Calculated properties

1. Pt8Ag in P-31m, (0001) facet, slab thickness = 13.6 Å: rMS-RPBEl (remark: doubtful) N(E) within ~0.2 eV of EF 1.565 states/eV per atom
2. Ta3NbP4 in Cm: DFT (r2SCAN) crystal density 10.22 g/cm³, mean nearest-neighbor separation 2.504 angstrom, lattice constant a 6.389 angstrom, unit-cell edge length b 8.677 angstrom, unit cell dimension c 4.731 angstrom, β (conventional cell) 109.7 deg
3. MoSi2 in Pnma, Al on the Si site (10-fold site), substituted fraction x = 1/16: HISS N(E) within ~0.4 eV of EF 0.119 states/eV per atom
4. Co5NiSe8 in I-4m2, neutral missing Co atom (6-fold site), 28 atoms per supercell: DFT-LDA N(E) within ~0.4 eV of EF 0.680 states/eV per atom
5. K2LiGaAs2 in Cmce, (110) facet, slab thickness = 9.6 Å: r2SCAN+rVV10+SOC VBM depth below vacuum 3.43 eV
6. alpha-Si3N4 in P31c: B3PW91 theoretical widest band gap in the vicinity of the Fermi level 6.529 eV, theoretical gap between the highest occupied and lowest unoccupied levels 6.529 eV [measured: optical gap = 5.6 eV (powder, diffuse reflectance edge)]
7. Y3RhAl3Sn2 in P31m, neutral interstitial Y, 27 atoms per supercell: LAK (remark: doubtful: a label or description may not fit the structure that was computed) N(E) within ~0.4 eV of EF 0.440 states/eV per atom
8. LiSr4Fe3O12 in Im-3m: hybrid DFT (HSE06) (remark: doubtful) spin polarization P close to the Fermi level -41.03 %